| compound | space group | system | method | remark | result | experimental value |
|---|---|---|---|---|---|---|
| Au1 Pd1 Rh1 Zr1 | Pmmm | - | PET-MAD-S 1.6 (machine-learned potential) | - | average volume per atom 16.3 Å³ per atom | - |
| Al2 O6 Sr1 Ti1 | R-3 | - | PBEsol | - | average volume per atom 12.5 Å³ per atom | - |
| Br2 Pb3 S2 | C2/m | - | DD-r²SCANH | - | computed electronic band gap 2.42 eV | - |
| As1 Ba2 | I4/mmm | +1.5% biaxial strain in the (100) plane | LDA | - | average DOS within approximately ±0.2 eV of the Fermi level 0.639 states/eV per atom | - |
| Ga1 In1 Sb2 Se2 Te4 | Pm | - | rVV10 | - | lowest optical phonon frequency at Γ (imaginary shown as negative) 22.79 1/cm | - |
| Ca1 Ge1 O3 | R-3 | - | r2SCAN | - | average volume per atom 11.6 Å³ per atom | Ca1 Ge1 O3 (Pnma): volume = 10.32 Å³/atom (diffraction) |
| Ge1 O4 Zr1 | Cmmm | - | r²SCANh | - | computed min. direct gap 2.898 eV | - |
| IrRh3 | Cmmm | - | r²SCAN+SOC | - | average DOS within approximately ±0.2 eV of the Fermi level 1.195 states/eV per atom; mean magnitude of the group velocity on the Fermi surface 5.130 10⁵ m/s | - |
| WPt | Pmma | - | HSE06 | - | formation enthalpy -0.28 eV atom⁻¹ | - |
| Ag3 Co1 Pd2 Sc3 Zn3 | Imm2 | - | HSE06 | - | computed electronic band gap 0.00 eV | - |
| Au2 Ca1 Si1 | R-3m | - | HSE12s | - | average DOS within approximately ±0.2 eV of the Fermi level 0.354 states/eV per atom; mean magnitude of the group velocity on the Fermi surface 8.654 10⁵ m/s | - |
| chalcopyrite ZnSiP2 | - | +0.5% biaxial strain in the (001) plane | HSE06 | - | computed electronic band gap 1.95 eV | unstrained ZnSiP2 (chalcopyrite, I-42d): band gap = 2.1 eV |
| Ag1 Cu1 In2 Se2 Te2 | P1 | +0.75% shear strain between [010] and [100] | PBEsol+D3 | - | E(ε) − E(0) 0.110 meV per atom; σ_shear 0.166 GPa | - |
| Nb1 Ni2 Si2 | I4/mmm | - | PBEsol | - | average volume per atom 12.7 Å³ per atom | - |
| K3 Nb1 S4 | I-43m | - | PBEsol | doubtful: the cell is unstable against strain in DFT | elastic stiffness c11 45.42 GPa; elastic stiffness c12 4.31 GPa; elastic stiffness c44 -6.71 GPa | - |
| Ga1 In1 Se2 Te1 | Cm | - | optPBE-vdW | - | lowest optical phonon frequency at Γ (imaginary shown as negative) 12.83 1/cm | - |
| C2 Mg4 Sb1 Sn1 | P-6m2 | - | r2SCAN | - | formation enthalpy 0.29 eV atom⁻¹ | - |
| H6 Li2 Mg1 Zn1 | R3 | - | r2SCAN | - | average volume per atom 8.9 Å³ per atom | - |
| Hf2 S1 Se2 Te1 | P3m1 | - | r²SCAN+rVV10 | doubtful: it includes the strain energy of another functional's geometry | formation enthalpy -1.48 eV atom⁻¹ | - |
| Mo4 Ta1 V3 | Pmmm | - | r2SCAN | - | lattice parameter a 3.109 Å; unit-cell edge length b 4.411 Å; lattice parameter c 8.704 Å; D_calc 9.982 g/cm3; average nearest-neighbor distance 2.640 Å | - |
| Ag3 Si1 | P63/mmc | - | r²SCAN+SOC | - | average volume per atom 16.7 Å³ per atom | - |
| InAl4P3As2 | Imm2 | - | LDA | - | longitudinal wave speed c_L in a polycrystal 6.214 km s⁻¹; transverse sound velocity v_t of the polycrystalline aggregate 3.493 km s⁻¹; Debye temperature (elastic) 414.1 K | - |
| Al3 As1 Ga1 P3 | Pm | - | HSE06 | - | average volume per atom 21.1 Å³ per atom | - |
| HfSSe | P63mc | - | HSE06+D3(BJ) | - | lowest optical phonon frequency at Γ (imaginary shown as negative) 22.69 1/cm | - |